We ran r²SCAN on Cu2 Fe2 O5 S2 Sr3 in I4/mmm (+2% (001) biaxial strain) and found that its out-of-plane strain normal to (001) is -1.915 %. When Fe1 Ir1 Sc2 in P4/mmm is calculated with MACE-MPA-0 (machine-learned potential), the bulk modulus K is 123 GPa. We ran PET-OMAD-S (machine-learned potential) on L12 TiIr3 in Pm-3m (at 2 GPa) and found that its bulk modulus K is 307 GPa. We ran SevenNet-0 (machine-learned potential) on Ac1 Bi2 Hg1 Li2 in P-3m1 and found that its atomic volume is 27.9 Å³/atom. When FePd4Zn in P4/mmm (+2.4% shear strain between [110] and [001]) is calculated with PBEsol+DMFT (remark: not the ground state), the largest screened d-shell local moment in the paramagnetic phase is 2.867 μ_B and the maximum short-time (τ = 0) d-shell moment is 2.996 μ_B. When Cu1 O3 Pr1 in R-3c is calculated with SOGGA, the atomic volume is 11.0 Å³/atom. When Al3 In5 P4 Sb4 in R3m (+1.6% (0001) biaxial strain) is calculated with HSEsol, the calculated direct band gap is 0.213 eV, the ΔE vs. the undeformed cell is 5.647 meV per atom and the mean in-plane stress σ∥ (positive = tensile) is 2.010 GPa. We ran optPBE-vdW on Al3 Cu4 in C2/m and found that its density of states within about 0.2 eV of the Fermi energy is 0.283 states/eV per atom. When I3 Pb1 Tl1 in Pnma is calculated with r²SCAN, the mass per unit volume is 6.290 g/cc, the average nearest-neighbour interatomic distance is 3.278 Å, the a-axis lattice constant is 10.19 Å, the b lattice parameter is 4.682 Å, the lattice parameter c is 17.54 Å and the average distance from the I site to its first coordination shell is 3.792 Å. As measured, I3 Pb1 Tl1 (Cmcm) has a density of 6.39 g/cm³ (single crystal). We ran optB86b-vdW on 1T-Nb2CS2 (at 0.5 GPa) and found that its density of states within about 0.2 eV of the Fermi energy is 0.297 states/eV per atom. We ran LAK on Ag2 La1 Sn2 in I4/mmm (remark: doubtful: it includes the strain energy of another functional's geometry) and found that its ΔHf is -0.34 eV atom⁻¹. When Cu2 Ga1 Sc2 in P4/mbm is calculated with r²SCAN, the atomic volume is 16.8 Å³/atom. When Mg2Pb3S3Se2 in Imm2 (+2% biaxial strain in the (001) plane) is calculated with r²SCAN, the hole effective mass mh* harmonically averaged over directions is 0.292 m₀, the ΔE vs. the undeformed cell is 6.430 meV per atom and the mean in-plane stress σ∥ (positive = tensile) is 2.091 GPa. We ran SevenNet-l3i5 (machine-learned potential) on Nb3Au in Pm-3n (-3.6% biaxial strain in the (001) plane) and found that its atomic volume is 17.5 Å³/atom. Experiment gives unstrained Nb3Au (Pm-3n) a volume of 17.66 Å³/atom (diffraction). We ran r²SCAN+D3(BJ) on SiCN2 in Pmn21 (remark: doubtful) and found that its ΔHf is -0.15 eV atom⁻¹. When Ag8 V1 in I4/mmm (FM) is calculated with PBEsol, the net magnetic moment μ is 0.37 Bohr magnetons per atom.